Computed values

With PBEsol, we obtain for monoclinic ScOF (remark: without LO-TO splitting) a top zone-centre optical mode of 663 cm^-1.
Calculations on ScZrV₂P₂ (I4mm) with PET-OMAD-S (machine-learned potential) (remark: without LO-TO splitting) yield a top zone-centre optical mode of 361 cm^-1.
Calculations on tetragonal zircon BiVO4 (I41/amd) (+1.6% biaxial strain in the (001) plane, other dimensions held) with r2SCAN (remark: without LO-TO splitting) yield a top zone-centre optical mode of 857 cm^-1. When unstrained BiVO4 (I41/amd) is measured, the highest zone-centre phonon is 858 cm⁻¹ (Raman).
With rVV10, we obtain for CdI2-type VI₂ (ε_[11̄00] = +1.5%, uniaxial) (remark: without LO-TO splitting) a top zone-centre optical mode of 188 cm^-1.
Calculations on Cu2As (P4/nmm) with PBEsol (remark: without LO-TO splitting) yield a top zone-centre optical mode of 234 cm^-1.
With PBEsol+U, we obtain for Mg₂CdZnTe₄ (P4̄2m) (remark: without LO-TO splitting) a top zone-centre optical mode of 262 cm^-1.
With PBEsol, we obtain for RuIr₂Si₂ (P3̄m1) (remark: without LO-TO splitting) a top zone-centre optical mode of 385 cm^-1.
With PBEsol, we obtain for MgInCu (P4/nmm) (remark: without LO-TO splitting) a top zone-centre optical mode of 247 cm^-1.
Calculations on ZrHfZn (I4mm) (lattice parameters set to ZrTiZn values) with r2SCAN (remark: without LO-TO splitting) yield a top zone-centre optical mode of 216 cm^-1.
Calculations on TeSe₃O (P1) with MACE-MPA-0 (machine-learned potential) (remark: without LO-TO splitting) yield a top zone-centre optical mode of 524 cm^-1.
With PBEsol, we obtain for TiIrPtNi (Pmmm) (remark: without LO-TO splitting) a top zone-centre optical mode of 234 cm^-1.
With LDA, we obtain for Zn₃Ag (Cmmm) (lattice parameters set to Cd₃Ag values) (remark: without LO-TO splitting) a top zone-centre optical mode of 116 cm^-1.
Calculations on LuNi2Si2 (I4/mmm) (+2% uniaxial strain along [100]) with PET-OMat-S (machine-learned potential) (remark: without LO-TO splitting) yield a top zone-centre optical mode of 434 cm^-1.
With PET-OMAD-S (machine-learned potential), we obtain for Ti₃N₄ (C2/m) (remark: without LO-TO splitting) a top zone-centre optical mode of 767 cm^-1.
With CHGNet 0.3.0 (machine-learned potential), we obtain for Cr2Mn (Cmcm) (+0.8% biaxial strain in the (010) plane) (remark: without LO-TO splitting) a top zone-centre optical mode of 198 cm^-1.
With PBEsol, we obtain for Ta₂VMoC₄ (R3m) (remark: without LO-TO splitting) a top zone-centre optical mode of 698 cm^-1.